DFT results

| Compound | Symmetry | System | Method | Remark | Result | lab value |
|---|---|---|---|---|---|---|
| HfNbTi2C4 | P2/m | - | r2SCAN meta-GGA | - | phonon-limited resistivity at 300 K 17.1 μΩ cm | - |
| TaPt3Zn2 | P4/mmm | - | r2SCAN meta-GGA | - | density of states within about 0.2 eV of the Fermi level 0.344 states/eV per atom | - |
| KNaTa2O6 | Fm-3m | - | DFT (PBEsol) | - | bulk modulus 206 GPa | - |
| CdSnF6 | P312 | - | r2SCAN meta-GGA | - | lowest optical phonon at the zone centre (negative if imaginary) 80.64 cm⁻¹; mean electronic relative permittivity 2.241; long-wavelength refractive index (mean over directions) 1.497; birefringence (extraordinary less ordinary index) 0.025 | - |
| BaPbSO6 | P312 | - | HISS+SOC | doubtful | hole mass (harmonic mean over directions) 5.420 m_e | - |
| Li2ZnSi | F-43m | - | GW (G₀W₀@HSE06) | - | theoretical band gap 0.59 eV | - |
| MoNiGa | P-62m | on the lattice of TaNiGa | r2SCAN meta-GGA | - | theoretical band gap 0.00 eV | - |
| MgCu2WO6 | R3 | - | PET-OMat-S (machine-learned potential) | - | bulk modulus 137 GPa | - |
| alpha-PbO2 | - | shear strain of +3.6% between the [001] and [100] directions | r2SCAN meta-GGA | - | lowest optical phonon at the zone centre (negative if imaginary) 81.95 cm⁻¹ | - |
| TiCu2Ge | P4/mmm | - | HSEsol | - | lowest optical phonon at the zone centre (negative if imaginary) 107.3 cm⁻¹ | - |
| tungstenite (WS2) | P6_3/mmc | +2% (0001) biaxial strain | PET-OMAD-S+D3(BJ) (machine-learned potential) | - | volume 17.1 Å³/atom | unstrained WS2 (P63/mmc): volume = 17.68 Å³/atom (diffraction) |
| Mg2NF | I4_1/amd | +1% (110) biaxial strain | HSE06@PBE | - | theoretical band gap 3.42 eV | - |
| FeF4 | Cmmm | +0.75% axial strain in the [100] direction | r2SCAN+rVV10 | not the ground state | net moment 0.00 μB/atom | - |
| Mn2GaGe | Fm-3m | - | PBEsol+SOC | - | net moment 1.45 μB/atom | - |
| ZrSi2CGe2 | Imm2 | +3% (100) biaxial strain | DFT (PBEsol) | without LO-TO splitting | top optical phonon 808 cm-1 | - |
| Pb3Zn2Te5 | I-4m2 | cell parameters taken from Hg3Zn2Te5 | PBE0 | doubtful | theoretical smallest direct gap 1.020 eV | - |
| Ba2HfFeO6 | Fm-3m | - | DFT (PBEsol) | doubtful | shear modulus (Hill average) 109.0 GPa; Young's modulus (Hill average) 271.6 GPa; elastic constant C11 326.6 GPa; elastic constant C12 103.8 GPa; elastic constant C44 107.4 GPa; Poisson's ratio (Hill average) 0.246 | - |
| Sn2GeSe3 | P3m1 | -0.8% (11-20) biaxial strain | DFT-LDA | - | volume 23.9 Å³/atom | - |
| 1T-TaSe2 | - | +2% axial strain in the [1-100] direction | rVV10 | - | volume 23.0 Å³/atom | unstrained TaSe2 (P63/mmc): volume = 21.75 Å³/atom (diffraction) |
| GaS | R3m | -1.5% (0001) biaxial strain | rev-vdW-DF2 | - | theoretical smallest direct gap 1.776 eV | unstrained GaS (P63/mmc): smallest direct gap = 2.79 eV (powder, diffuse reflectance) |
| Ta3Rh5 | Cmmm | - | MACE-MPA-0 (machine-learned potential) | - | shear modulus (Hill average) 87.23 GPa; Young's modulus (Hill average) 233.5 GPa; Poisson's ratio (Hill average) 0.339; longitudinal speed of sound in a polycrystal 5.018 km/s; transverse speed of sound in a polycrystal 2.479 km/s; elastic Debye temperature 332.6 K | - |
| LaInSeS | Pm | - | DFT (PBEsol) | - | bulk modulus 62 GPa | - |
| In2Al2AsSb3 | P-4m2 | - | GAM | - | volume 32.7 Å³/atom | - |
| Y3Ni2Ag | P4/mmm | - | DFT (PBEsol) | without LO-TO splitting | top optical phonon 183 cm-1 | - |